Computed values

With PBE+D3(BJ), we obtain for SnWS4 [P-6m2] a V/N of 19.5 Å3/atom.
Calculations on Al7N2P3As2 [Imm2] with PET-OMat-S (machine-learned potential) yield a V/N of 17.9 Å3/atom.
Calculations on rhombohedral ordered In₀.₆Ga₀.₂Al₀.₂Sb [R3m, rhombohedral] with GGA-PBEsol yield a V/N of 32.3 Å3/atom.
With rev-vdW-DF2, we obtain for HgBr2 [P42/nmc] (-3% biaxial strain in the (001) plane) a V/N of 32.7 Å3/atom. Experimentally, unstrained HgBr2 (Cmc21) has a volume of 32.73 Å³/atom (diffraction).
With PBE+D3(BJ), we obtain for hexagonal InNbS₄ [P6̄m2, hexagonal] (uniaxial [112̄0] strain of +3%) a V/N of 20.1 Å3/atom.
Calculations on trigonal ScGa₄AlN₆ [P3m1, trigonal] with GGA-PBE yield a V/N of 12.1 Å3/atom.
Calculations on KRbAl2Ge2O8 [P3] (+3% biaxial strain in the (0001) plane) with r²SCAN yield a V/N of 16.6 Å3/atom.
With MACE-MPA-0 (machine-learned potential), we obtain for rhombohedral perovskite KNbO₃ a V/N of 13.7 Å3/atom. In the lab, KNbO3 (P4mm) shows a volume of 12.98 Å³/atom (diffraction).
With r²SCAN+rVV10, we obtain for trigonal ordered InSe₀.₅S₀.₅ [P3m1, trigonal] (under 4.5 GPa pressure) a V/N of 25.0 Å3/atom.
With PET-OMat-S (machine-learned potential), we obtain for cubic TiW [Pm3̄m, cubic] a V/N of 16.1 Å3/atom.
Calculations on orthorhombic Ag₅CuSn₂ [Pmm2, orthorhombic] (under biaxial strain of -1% in the (100) plane) with GGA-PBE yield a V/N of 18.5 Å3/atom.
With r²SCAN, we obtain for HfZr2O6 [P-3m1] a V/N of 10.9 Å3/atom.
Calculations on monoclinic ordered Mg₀.₅Cd₀.₅Se₀.₂₅Te₀.₇₅ [C2, monoclinic] with PET-OMAD-S+D3(BJ) (machine-learned potential) yield a V/N of 30.8 Å3/atom.
Calculations on trigonal ordered ZrS₁.₅Se₀.₅ [P3m1, trigonal] with vdW-DF-cx yield a V/N of 22.5 Å3/atom.
With GGA-PBE, we obtain for tetragonal PbZrO₃ [P4mm, tetragonal] a V/N of 15.0 Å3/atom. When PbZrO3 (Pbam) is measured, the volume is 14.25 Å³/atom (300 K, diffraction).
Calculations on orthorhombic MgCuPCl [Pmm2, orthorhombic] with GGA-PBE yield a V/N of 22.8 Å3/atom.